PbSnTe4Zn2 [C2/m] was studied in r2SCAN (remark: without LO-TO splitting), where its highest zone-center phonon frequency equals 128 cm⁻¹.
Within r2SCAN, Hf3TiSn2 [Fmm2] is found to have a bulk modulus of 118 GPa.
Within PBEsol, InAlS2 [C2/m] is found to have a lowest optical phonon at the zone centre (negative if imaginary) of 44.55 cm⁻¹.
Within PET-MAD-S 1.6+D3(BJ) (machine-learned potential), AgCuCdGeS4 [I-4] (remark: without LO-TO splitting) is found to have a highest zone-center phonon frequency of 359 cm⁻¹.
Bi2IrLiO6 [R3] was studied in mBEEF, where its density of states within about 0.2 eV of the Fermi level equals 0.403 states/eV per atom.
In the lab, unstrained InGaS3 (P61) shows a band gap of 2.73 eV (imaging spectroscopic ellipsometry). InGaS3 [Cmc21] (-1% uniaxial strain along [100]) was studied in PBE0-1/3, where its calculated band gap equals 4.1 eV.
Co4GeIn3 [Pmmm] was studied in HSEsol (remark: doubtful), where its volume equals 15 Å³ per atom.
ScInSe3 [P21/m] was studied in PBEsol, where its volume equals 27 Å³ per atom.